{"formula": "ordered AlSb0.75P0.25", "sg": "P-43m, no. 215", "xc": "DFT-PBEsol", "atomic volume [Å3/atom]": 26.9}
{"formula": "Mg2ZnO3", "sg": "P3m1, no. 156", "case": "under biaxial strain of +1.6% in the (0001) plane", "xc": "DFT (LDA)", "strain component in the direction normal to (0001) [%]": -2.502}
{"formula": "NbZrC2", "sg": "P3m1, no. 156", "xc": "MACE-MPA-0 (machine-learned potential)", "atomic volume [Å3/atom]": 13.9}
{"formula": "CdNbSb2", "sg": "P3m1, no. 156", "xc": "MACE-MPA-0 (machine-learned potential)", "atomic volume [Å3/atom]": 28.8}
{"formula": "Cu2InGaO4", "sg": "P-3m1, no. 164", "xc": "r²SCANh", "calculated energy gap [eV]": 1.37}
{"formula": "tetragonal PTO", "case": "under biaxial strain of +0.8% in the (001) plane", "xc": "DFT-PBEsol", "atomic volume [Å3/atom]": 12.5, "observed": "unstrained PbTiO3 (P4mm): volume 12.66 Å³/atom (90 K, diffraction)"}
{"formula": "NbSiC2", "sg": "P3m1, no. 156", "case": "under biaxial strain of +1% in the (0001) plane", "xc": "DFT-r2SCAN", "atomic volume [Å3/atom]": 12.5}
{"formula": "SrCaTiSnO6", "sg": "Pmmm, no. 47", "case": "10 GPa", "xc": "rigid-ion Morse (force field)", "atomic volume [Å3/atom]": 11.8}